compound & symmetry & case & expt. & functional & atomic volume [A^3/atom] \\
\hline
manganese nickel aluminum oxide (MnNiAlO$_{4}$) & Imma & - & - & PBE+U & 10 \\
Nb2CAs MAX phase & P63/mmc & -0.75% biaxial strain in the (0001) plane & - & DFT-r2SCAN & 14 \\
Ga2AlN3 & P3m1 & +0.5% biaxial strain in the (0001) plane & - & DFT-PBE & 11 \\
Ni$_{2}$PdCuSn$_{4}$ intermetallic & P2/m & - & - & DFT-PBEsol & 18 \\
tantalum vanadium chromium carbide (TaVCrC) & P$\bar{3}$m1 & P = 6 GPa & - & PET-OMat-S (machine-learned potential) & 12 \\
scandium tantalum oxide (ScTaO$_{4}$) & Cmc2$_{1}$ & P = 6 GPa & - & MACE-MPA-0+D3(BJ) (machine-learned potential) & 12 \\
Ni2PbAs & Pnma & - & - & DFT-PBE & 17 \\
Mn$_{2}$PAs & Pmn2$_{1}$ & ε$_{biax}$ = -3% in the (001) plane & - & DFT-PBEsol & 12 \\
GdCu$_{5}$ intermetallic & P6/mmm & - & volume 14.93 Å³/atom (diffraction) & DFT-PBEsol & 14 \\
chromium manganese cobalt germanide (CrMn$_{4}$Co$_{10}$Ge$_{5}$) & R$\bar{3}$m & - & - & DFT-PBE & 12 \\
TaFeCaSrO$_{6}$ & F$\bar{4}$3m & - & - & DFT-PBEsol & 12 \\
zirconium titanium selenide (Zr$_{2}$TiSe$_{6}$) & P$\bar{3}$m1 & - & - & DFT (LDA) & 20 \\
potassium tantalum niobium oxide (K$_{2}$TaNbO$_{6}$) & R3m & - & - & SevenNet-l3i5 (machine-learned potential) & 13 \\
ruthenium nickel silicide (RuNiSi$_{2}$) & P2$_{1}$ & +1.6% uniaxial deformation along [001] & - & DFT-PBEsol & 12 \\
lead niobium ruthenium oxide (Pb$_{2}$NbRuO$_{6}$) & P4/mmm & - & - & DFT-PBE & 13 \\
BN & P$\bar{6}$m2 & - & BN (F-43m): volume 5.91 Å³/atom (diffraction) & DFT (LDA) & 9 \\